DFT results

α-germanium monotelluride, neutral Te monovacancy (V_Te), 32-atom cell | HSE06@PBE | calculated largest energy gap near the Fermi level 0.343 eV | calculated energy gap between occupied and unoccupied states 0.343 eV; vs experiment: undoped GeTe (R3m): optical gap 0.5 eV
GaInSe2 (P-3m1) | PBE+D3(BJ) | effective mass of electrons 0.08 m_e
Cd6S5Se (P3m1), neutral S monovacancy (V_S) (site 1 of 5), 36-atom cell | DFT-PBE | calculated largest energy gap near the Fermi level 1.059 eV | calculated energy gap between occupied and unoccupied states 1.059 eV
In2GaAlO6 (P-6m2), Hg substituting for Al, 1 in 4 | DFT (LDA) (remark: doubtful: it includes the strain energy of another functional's geometry) | energy of substitution 8.38 eV
Pb2ZrTiO6 (PZT 50/50) (I4mm), Br-on-O substitution (Br_O) (site 2 of 3), 1 in 18 | DFT-PBEsol (remark: doubtful: the result may have an error that comes from the set-up or the analysis) | average distance from the impurity site to the 2 nearest atoms 2.844 angstrom
HfNi2Si2 (I4/mmm), (100) surface, 7.4 Å film | WC | electron work function 4.74 eV
AsGeSe, nanosheet | PBE+D3(BJ) | E_vac − E_CBM 3.75 eV
Al4BSb5 (Imm2) | PET-MAD-S 1.6+D3(BJ) (machine-learned potential) (remark: without LO-TO splitting) | ω_max(Γ) 508 cm⁻¹
RbFeS2 (C2/c) | DFT-PBEsol | closest atom–atom distance 2.130 angstrom
corundum-type indium(III) oxide(0001) surface (R-3c), 4.8 Å film | PBEsol+D3(BJ) | IP 5.77 eV; vs experiment: In2O3 (Ia-3): ionisation energy 8.15 eV
SeSnTe, nanosheet | DFT-r2SCAN (remark: doubtful) | IP 5.83 eV
InGaZnO4 (IGZO) (R3m), Hg-on-Ga substitution (Hg_Ga), 1 in 4 | r2SCAN+rVV10 | calculated largest energy gap near the Fermi level 0.645 eV | calculated energy gap between occupied and unoccupied states 0.050 eV; vs experiment: undoped InGaZnO4 (R-3m): band gap 3.27 eV (powder, optical gap)
diamond (carbon) | AM05 | average volume per atom 5.6 A^3/atom; vs experiment: volume 5.67 Å³/atom (diffraction)
AuCoZn2(110) surface (P4/mmm), 6.6 Å film | DFT-PBE | surface energy per unit area 1.07 J/m^2
HfO8Sn2Ti (Imm2) | DFT-PBE | orientationally averaged effective hole mass (harmonic average) 1.842 m_e | energy relative to the composition-weighted average of HfTi3O8 and HfSn3O8 in their Immm forms 26.06 meV/atom
CSi3 (P3m1) | Tersoff (force field) | average volume per atom 14.5 A^3/atom
Ge2N2O (Cmc21) | HSE06@PBE | calculated electronic band gap 4.00 eV
C2TiZr(110) surface (P4/mmm), 6.8 Å film | DFT (LDA) | electron work function 4.34 eV
Ga2AlPAs2 (P3m1), (11-20) surface, 6.0 Å film | PBE0@PBE | calculated electronic band gap 1.69 eV
IrO2 (P42/mnm), (110) surface, 12.6 Å film | DFT-PBEsol | surface energy per unit area 1.71 J/m^2
Li3N (P6/mmm), (10-10) surface, 12.5 Å film | DFT-r2SCAN | E_vac − E_CBM 1.64 eV
GeO4Si (Cmmm), Ga-on-Ge substitution (Ga_Ge), 1 in 4 | AM05 | calculated largest energy gap near the Fermi level 2.628 eV | calculated energy gap between occupied and unoccupied states 0.000 eV
Li8OS3 (Pm-3m) | DFT-PBE | density 1.717 g cm⁻³ | average nearest-neighbor distance 2.262 angstrom | lattice parameter a 5.454 angstrom | average nearest-neighbor distance around O (CN = 8) 2.211 angstrom | average nearest-neighbor distance around S (CN = 8) 2.416 angstrom
HfO8Ti2V (P-1) | DFT-PBEsol | ΔE_f -3.03 eV atom⁻¹
SSeZn2(11-20) surface (R3m), 7.8 Å film | DFT (LDA) | E_vac − E_CBM 4.01 eV
GePd4Si(100) surface (C2/m), 9.9 Å film | DFT-PBEsol | average nearest-neighbor distance 2.421 angstrom | film thickness (nucleus to nucleus) 7.835 angstrom | closest atom–atom distance 2.359 angstrom
3R-MoSSe (R3m), nanosheet, 1 layer | PBE+D3(BJ) | cleavage energy 0.57 J/m^2
pyrite copper disulfide, neutral interstitial O atom (O_i), 24-atom cell, S-rich | SevenNet-l3i5 (machine-learned potential) | formation enthalpy -0.34 eV
Ge3Sn(11-20) surface (R3m), 6.3 Å film, hydrogen-capped | DFT-PBE (remark: doubtful: it includes the strain energy of another functional's geometry) | surface energy γ relative to the bulk crystal and gas-phase H2 0.354 J/m^2
Sn5SiC6 (P31m) | DFT-PBEsol | bulk elastic modulus 148 GPa
AsIn6P4Sb (C222) | DFT-r2SCAN | bulk elastic modulus 61 GPa
Cs2P3 (Fmmm) | PBE0 | calculated energy gap between occupied and unoccupied states 2.005 eV